Simulation summary

K2CdSnS4 [I-4], at 2 GPa; mBEEF; volume: 27.5 Å³/atom
FeSi [Pm-3m], +1% biaxial strain in the (110) plane; LDA (remark: doubtful); mean Fermi velocity: 1.723 10⁵ m/s
VFe3Se4 [P-43m]; PET-OMat-S (machine-learned potential); lowest optical phonon at the zone centre (negative if imaginary): 44.48 cm⁻¹
NiCuIn4 [P4/mmm]; r2SCAN+rVV10; volume: 19.8 Å³/atom
TaMoCN [Pmn21]; MACE-MPA-0 (machine-learned potential); shear modulus (Hill average): 111.3 GPa; Young's modulus (Hill average): 286.3 GPa; Poisson's ratio (Hill average): 0.286; longitudinal speed of sound in a polycrystal: 5.617 km/s; transverse speed of sound in a polycrystal: 3.076 km/s; elastic Debye temperature: 463.6 K
Ba2LiCu [P4/mmm]; r2SCAN; formation energy: 0.05 eV/atom
HfTa2V3C6 [P4mm]; PBEsol; bulk modulus: 303 GPa
Mg3Au4Al [P4/mmm]; r2SCAN+D3(BJ)-ATM+SOC; density of states within about 0.2 eV of the Fermi level: 0.269 states/eV per atom
Rb2K2BeAs2 [R-3m]; r2SCAN; volume: 36.6 Å³/atom
α-WO3 [P4/ncc], +3% uniaxial strain along [110]; HSE06; volume: 14.1 Å³/atom; vs lab value: unstrained WO3 (P4/ncc): volume 13.74 Å³/atom (diffraction)
Sn6S2Se3Te [P2/m]; r2SCAN; formation energy: -0.37 eV/atom
K3Li3P2 [R-3m]; PBEsol; computed smallest direct gap: 1.381 eV